First-principles data

* ordered Mg₀.₅Zn₀.₅O (Cm), under biaxial strain of +1.6% in the (001) plane, other dimensions fixed: r2SCAN+rVV10 calculated electronic band gap 2.25 eV; vs experimental value: Mg0.5Zn0.5O (alloy, P63mc): band gap = 4.5 eV (film)
* Al7PAs2Sb4 (R3m), on the lattice of Ga7PAs2Sb4: GW (G0W0 from r2SCAN) calculated smallest direct gap 1.380 eV